compound  space group  system  functional  remark  formation enthalpy [eV/atom]  expt.
hexagonal ScZr₈  P6/mmm  -  GGA-PBEsol  -  0.0  -
hexagonal CaBi₂ZrO₆  P6̄m2  -  GGA-PBEsol  -  -2.1  -
cubic Cr₂Co  Fd3̄m  -  PET-OMat-S (machine-learned potential)  -  0.3  -
Al5P2As3  Imm2  -  r²SCAN  -  -0.7  -
monoclinic Rb₂BaZn₂S₄  C2/m  -  SevenNet-0 (machine-learned potential)  -  -1.2  -
rhombohedral V₂WCr₂  R3̄m  -  PET-OMat-S (machine-learned potential)  -  0.0  -
rhombohedral Ba₆Ni₅O₁₅  R32  -  r²SCAN  -  -2.1  -
monoclinic PtV₂SnS₈  P2/m  -  HSE06+D3(BJ)  -  -0.8  -
Hf3MoC4  I4/mmm  -  GGA-PBEsol  -  -0.7  -
tetragonal BaYCo₂O₅  P4/mmm  spins ferromagnetic  r²SCAN  -  -2.4  BaYCo2O5 (P4/mmm): formation enthalpy -2044 kJ/mol, or -2.354 eV per atom (with 5.018 oxygen atoms per formula unit, at 298 K, by solution calorimetry)
cubic cobalt aluminide (CoAl)  P2₁3  -  DFT-LDA  -  -0.5  CoAl (Pm-3m): formation enthalpy -108 kJ/mol
Hf5FeZn4  P4/mmm  -  r²SCAN  -  -0.2  -
Ba2Cu2Cr2TeS5  Pm  -  r²SCAN  -  -1.2  -
CSi7  R-3m  -  PET-OMat-S (machine-learned potential)  -  0.4  -
monoclinic Sb₄AlN₃As₂  Cm  -  r²SCAN  -  0.1  -
GeSc2Te4  I-4m2  -  LAK  doubtful: it includes the strain energy of another functional's geometry  -0.8  -
trigonal Mg₃Pd₄Al₂  P3̄m1  -  r²SCAN-L  -  -0.7  -
tetragonal Cu₂GaAlS₄  I4̄  -  HSE  doubtful: it includes the strain energy of another functional's geometry  -0.8  -
monoclinic In₄HgTe₃  P2/c  -  OFR2  doubtful: it includes the strain energy of another functional's geometry  -0.3  -
tetragonal K₂Tl₃  I4/mmm  -  PET-OMat-S (machine-learned potential)  -  -0.1  -
orthorhombic Ta₃Re₄Si  Pmmm  -  r²SCAN  -  -0.4  -
hexagonal Cu₆CoNi  P6̄m2  -  r²SCAN  -  0.0  -
GaAl3P2Sb2  Amm2  -  r²SCAN  -  -0.4  -
monoclinic Y₂ScAlN₄  C2/m  -  GGA-PBEsol  -  -1.6  -